Simulation summary

Q: What does DFT-PBEsol give for Ca₃Zn₄Sb₄ (No. 71)?
A: The volumetric mass density is 5.535 g/cm^3, the mean nearest-neighbour distance is 2.852 Å, the a is 4.172 Å, the length of lattice vector b is 8.807 Å, the c-axis length is 14.19 Å and the average distance from the Sb site to its first coordination shell is 2.900 Å.

Task: estimate the SevenNet-0+D3(BJ) (machine-learned potential) result for Sn₃ZnO₄ (No. 42) (remark: doubtful: it relaxed to a cell whose proportions differ from the given one's by over 8%).
Answer: arithmetic mean of the Voigt and Reuss shear moduli 12.28 GPa, isotropic Young's modulus in the Voigt–Reuss–Hill (VRH) scheme 31.17 GPa, highest Gamma-point phonon wavenumber of the calculated cell 506.5 cm⁻¹, energy relative to the Pmm2 ordering with 35% unlike pairs 1.371 meV per atom and Poisson's ratio from the Hill-averaged bulk and shear moduli 0.269

Q: What does DFT (LDA) give for layered Li₂MnO₃ (-0.8% uniaxial strain along [010])?
A: The maximum local spin moment is 2.515 μ_B, the ΔE vs. the undeformed cell is 0.514 meV per atom and the longitudinal stress in uniaxial tension (+) or compression (−) is -2.205 GPa.
Measurements on unstrained Li2MnO3 (C2/m) find an ordered moment of 2.296 μB (single crystal, for Mn, 10 K, single-crystal neutron diffraction).

Task: estimate the rVV10 result for Na2TeO3 (Pma2).
Answer: cell volume per atom 16.1 Å3/atom
When Na2TeO3 (P21/c) is measured, the volume is 14.67 Å³/atom (diffraction).

Task: estimate the WC result for RbKCa₂F₆ (No. 225) (+2% uniaxial strain along [001]).
Answer: electron effective mass m* 0.53 m₀

Q: What does DFT-PBEsol give for PbZnSSe (No. 123) (at 6 GPa)?
A: The electronic density of states near the Fermi level (within about 0.2 eV) is 0.210 states/eV per atom and the mean magnitude of the group velocity on the Fermi surface is 7.835 10⁵ m/s.

Task: estimate the DFT-PBE result for Sr₂Pt₅Zn₅ (No. 38).
Answer: calculated bandgap energy 0.00 eV

Q: What does GW (G0W0@PBE) give for Al₂PAs (No. 160) (-2.4% biaxial strain in the (0001) plane)?
A: The calculated bandgap energy is 1.84 eV.

Task: estimate the GLLB-SC result for GaAlPSb (Pmm2) (+4.5% shear strain between [010] and [001]).
Answer: calculated bandgap energy 0.60 eV

Q: What does PBE+D3(BJ) give for GeSi₃O₈ (No. 143) (-1.6% uniaxial strain along [0001])?
A: The electron effective mass m* is 0.62 m₀.

Task: estimate the DFT-PBE result for a sheet of ZrSnS4.
Answer: electron affinity χ 6.33 eV

Q: What does DFT-PBE give for V₃Co₄NiSi₄ (No. 6)?
A: The electronic density of states near the Fermi level (within about 0.4 eV) is 0.939 states/eV per atom, the spin polarisation near the Fermi level is 4.92 % and the maximum local spin moment is 0.762 μ_B.

Task: estimate the rigid-ion Morse (force field) result for SnSiO4 (Pc) (-1% biaxial strain in the (001) plane) (remark: doubtful: it relaxed to a cell whose proportions differ from the given one's by over 8%).
Answer: ΔE vs. the undeformed cell 2.406 meV per atom and average in-plane stress (tensile positive) -2.318 GPa

Q: What does PET-OMat-S (machine-learned potential) give for a nanosheet of Au₂Te₂S?
A: The E_form is 0.14 eV per atom.

Task: estimate the rev-vdW-DF2 result for BAs (boron arsenide) (No. 194) (+1.5% biaxial strain in the (0001) plane) (remark: without LO-TO splitting).
Answer: highest optical phonon frequency at Γ 766 cm⁻¹
When unstrained BAs (zinc blende, F-43m) is measured, the highest zone-centre phonon is 698 cm⁻¹ (single crystal, 294 K, Raman spectroscopy).

Q: What does DFT-PBEsol give for brownmillerite Sr2In2O5 (Ima2) (remark: doubtful)?
A: The hole effective mass (harmonic mean over directions) is 0.749 m₀.